Computed values

CoLiF<sub>4</sub> (space group P2<sub>1</sub>/c), -2% axial strain in the [100] direction by DFT-PBE (remark: not the ground state) => a-axis length 5.419 angstrom, lattice constant b 4.826 angstrom, cell length c 5.607 angstrom, mass density 3.505 g/cm3, average nearest-neighbour interatomic distance 1.921 angstrom, distance from fluorine to the closest atom in its first coordination shell 1.837 angstrom; vs observed: CoLiF4 (P21/c): a = 5.447, c = 5.54 Å (Guinier X-ray powder diffraction, on the paper's own axes)
AlSr<sub>3</sub>As<sub>3</sub> (space group Cmce), -3% axial strain in the [100] direction by DFT-PBE => hole eff. mass (directional harmonic avg.) 0.449 mₑ, strain energy E<sub>s</sub> 5.838 meV/atom, longitudinal stress in uniaxial tension (+) or compression (−) -2.164 GPa
V<sub>2</sub>AuAg<sub>3</sub>O<sub>6</sub> (space group Pc) by PBE+U => largest local magnetic moment (spin contribution) 1.090 Bohr magnetons
B2 ruthenium aluminide, at 6 gigapascals by DFT-r2SCAN => volume 12.9 Å^3/atom; vs observed: RuAl (Pm-3m) at ambient pressure: volume 13.39 Å³/atom (diffraction)
InScN<sub>2</sub> (space group P4/mmm), -1.5% axial strain in the [100] direction by PET-MAD-S 1.6 (machine-learned potential) (remark: without LO-TO splitting) => highest Γ-point phonon frequency 509 cm^-1
SbRuO₃ (space group #161) by WC => average DOS within approximately ±0.2 eV of the Fermi level 0.461 states/eV per atom
Al<sub>5</sub>Ga<sub>2</sub>As<sub>7</sub> (space group C2), under biaxial strain of -3% in the (100) plane by DFT-PBEsol => a-axis length 13.03 angstrom, lattice constant b 5.510 angstrom, cell length c 8.724 angstrom, mass density 4.268 g/cm3, average nearest-neighbour interatomic distance 2.427 angstrom, distance from gallium to the closest atom in its first coordination shell 2.432 angstrom
NiPtV (space group Pmmm), under biaxial strain of +3% in the (001) plane by DFT-PBE => average DOS within approximately ±0.2 eV of the Fermi level 0.893 states/eV per atom
TiNb2CN2 (space group P3m1), +1.2% uniaxial strain along [11-20] by DFT-PBEsol => average DOS within approximately ±0.2 eV of the Fermi level 0.448 states/eV per atom, strain energy E<sub>s</sub> 1.450 meV/atom, longitudinal stress in uniaxial tension (+) or compression (−) 4.054 GPa
CaSe (calcium selenide) (space group Fm-3m), fixed CaS cell by DFT-r2SCAN => calculated VBM–CBM gap 2.19 eV; vs observed: unstrained CaSe (NaCl type, Fm-3m): band gap 3.85 eV (single crystal, 2 K, indirect, X conduction band to Γ valence band)
Ga<sub>4</sub>TeSe<sub>2</sub>S (space group R3m), under biaxial strain of +1.5% in the (0001) plane by PBE+D3(BJ) => strain perpendicular to the (0001) plane -1.055 %
Ru<sub>3</sub>MoTi<sub>2</sub> (space group P4/mmm) by DFT-PBEsol => mass density 9.647 g/cm3, average nearest-neighbour interatomic distance 2.616 angstrom, a-axis length 2.992 angstrom, cell length c 9.518 angstrom, average distance from the Mo site to its 14 nearest neighbors 2.874 angstrom
GaInSeTe (space group R3m) by DFT-r2SCAN => hole eff. mass (directional harmonic avg.) 0.191 mₑ
Ag<sub>2</sub>S (silver sulfide) (space group Cmcm), under biaxial strain of -2.4% in the (001) plane by DFT-PBEsol => a-axis length 4.540 angstrom, lattice constant b 6.779 angstrom, cell length c 7.502 angstrom, mass density 7.128 g/cm3, average nearest-neighbour interatomic distance 2.406 angstrom, distance from sulfur to the closest atom in its first coordination shell 2.401 angstrom; vs observed: unstrained Ag2S (α, monoclinic, P21/c): density 7.26 g/cm³ (X-ray)
MoSeTe (space group P-3m1), under biaxial strain of -3.6% in the (0001) plane by GW (G₀W₀@LDA) (remark: doubtful) => calculated minimum direct band gap 1.370 eV
SnPd<sub>3</sub> (space group P-6m2), under biaxial strain of +1.2% in the (0001) plane by revTPSS (remark: doubtful) => average DOS within approximately ±0.2 eV of the Fermi level 0.681 states/eV per atom